Computed values

In6Se5S, 2D sheet, ε_biax = +2.4% in plane / LDA / theoretical band gap: 1.29 eV
berndtite (SnS2) (P-3m1), -0.8% (0001) biaxial strain / GW (G₀W₀@PBE) / theoretical band gap: 2.15 eV [experiment: unstrained SnS2 (CdI2 type, P-3m1): band gap 2.22 eV (single crystal, 300 K, indirect, allowed transitions, optical absorption)]
LaBi2O4Cl (P4/mmm) / PBE+U / theoretical band gap: 1.29 eV [experiment: LaBi2O4Cl (P21/c): band gap 2.79 eV (powder, optical absorption edge)]
Nb3Zr2C2N3 (R3m), +2% biaxial strain parallel to (11-20), zero out-of-plane strain / LDA / theoretical band gap: 0.00 eV
AlFeLa2O6 (P4/mmm), pressurized to 3 GPa / GGA-PBEsol / theoretical band gap: 0.00 eV
ZnMg2O3 (P-3m1), -1% [0001] uniaxial strain / HSE06 / theoretical band gap: 5.01 eV
In3GaN4 (P3m1), +1.2% biaxial strain in the (10-10) plane / GGA-PBE / theoretical band gap: 0.00 eV
AgLiBaGeSe4 (I-4), +1% [001] uniaxial strain / HSE06@PBE / theoretical band gap: 1.51 eV
CsCl-type LaMg, -3% biaxial strain parallel to (001), zero out-of-plane strain / r2SCAN+D3(BJ)-ATM / theoretical band gap: 0.00 eV [experiment: unstrained LaMg (Pm-3m): band gap 0 eV (a metal, no gap)]
NbWAl2N4 (P3m1) / GGA-PBE / theoretical band gap: 0.00 eV
NaSi2N3 (Cmc2_1), shear strain of +1.12% between the [100] and [001] directions / HSE06@PBE / theoretical band gap: 5.72 eV
AuCo4InS8 (F-43m), at 4 GPa / GLLB-SC / theoretical band gap: 0.76 eV